DFT results

crystal; symmetry; case; theory; result; experimental value
SrAu2GeSe4; C2221; -; r²SCAN+rVV10; magnetic moment per atom 0.0 Bohr magnetons per atom; -
Yb5Si3; I4/mcm; -; DFT (r2SCAN); E_f -0.7 eV per atom; Yb5Si3 (P63/mcm): formation enthalpy = -386.4 kJ/mol (298 K, Knudsen effusion mass spectrometry and weight loss)
Zr2GeN; P63/mmc; neutral nitrogen vacancy (V_N); DFT (r2SCAN); vacancy-induced change in total magnetic moment 0.00 μB; -
Zr3TlC; Cmcm; -; DFT (r2SCAN); magnetic moment per atom 0.0 Bohr magnetons per atom; -
YMgCu10; Pmmm; -; DFT (r2SCAN); E_f -0.1 eV per atom; -
Ta7Mo; Cmmm; -; DFT (r2SCAN); E_f -0.1 eV per atom; -
Y2Co; C2/m; -; DFT (r2SCAN); "ρ 5.24 g/cm^3; E_compound − E_competing phases 26 meV per atom; energy of cohesion 4.37 eV per atom; N(EF) 0.60 per eV per atom"; -
Ni2SbTe; P-6m2; -; r²SCAN+rVV10; "E_surf for the lowest-energy termination of the most easily formed face 0.17 J m⁻²; Φ (lowest-energy face, lowest-energy termination) 4.72 eV"; -